Compound	Space group	System	Method	Result	experiment
U₂Rh₂Sn	#127	+4.5% (001) biaxial strain, out-of-plane dimension fixed	r²SCAN	DOS near E_F (about ±0.2 eV) 1.158 states/eV per atom; spin polarisation near the Fermi level 52.02 %; maximum site-projected spin moment 1.993 Bohr magnetons	unstrained U2Rh2Sn (P4/mbm): ordered moment = 0.5 μB (single crystal, for U, single-crystal neutron diffraction)
PtPd2In	P4/mmm	-	GGA-PBEsol	DOS near E_F (about ±0.2 eV) 0.816 states/eV per atom; average band velocity magnitude at E_F 3.626 10⁵ m/s; Hill shear modulus 58.11 GPa; E_Hill 158.3 GPa; elastic constant C11 237.9 GPa; elastic constant C12 164.0 GPa	-
Sc₆CSb	#148	-	r²SCAN	DOS near E_F (about ±0.2 eV) 1.194 states/eV per atom	-
Y₃IrAl₃SnGe	#174	+1.5% uniaxial strain parallel to [112̄0]	r²SCAN	DOS near E_F (about ±0.2 eV) 0.254 states/eV per atom; E_strained − E_unstrained 1.710 meV atom⁻¹; longitudinal stress in uniaxial tension (+) or compression (−) 1.784 GPa	-
CrOs₃	#59	-	LDA (VWN)	DOS near E_F (about ±0.2 eV) 0.801 states/eV per atom	-
VTa2TiN4	P3m1	-	WC	DOS near E_F (about ±0.2 eV) 0.419 states/eV per atom	-
NbRuCo₄	#216	(111) biaxial strain, ε = -0.75%	rSCAN	DOS near E_F (about ±0.2 eV) 0.777 states/eV per atom; spin polarisation near the Fermi level -38.94 %; maximum site-projected spin moment 1.806 Bohr magnetons	-
WIr₄	#87	-	r2SCAN+rVV10	DOS near E_F (about ±0.2 eV) 0.779 states/eV per atom	-
VSn2S4Se2	C2/m	on the lattice of TaSn2S4Se2	HSE	DOS near E_F (about ±0.2 eV) 0.208 states/eV per atom; spin polarisation near the Fermi level 79.11 %; maximum site-projected spin moment 1.747 Bohr magnetons	-
Os₃Ge	#194	-	WC	DOS near E_F (about ±0.2 eV) 1.104 states/eV per atom	-
ScZnAlSn	#47	-	HSE	DOS near E_F (about ±0.2 eV) 0.384 states/eV per atom; average band velocity magnitude at E_F 6.204 10⁵ m/s; Hill shear modulus 41.98 GPa; E_Hill 106.4 GPa; polycrystalline Poisson's ratio ν (Hill average) 0.267; longitudinal wave velocity of the polycrystalline aggregate 4.842 km/s	-
ordered VS₁.₅Se₀.₅	#156	in the Cr₂S₃Se lattice	r2SCAN+D3(BJ)	DOS near E_F (about ±0.2 eV) 0.178 states/eV per atom; spin polarisation near the Fermi level -38.49 %; maximum site-projected spin moment 0.930 Bohr magnetons	-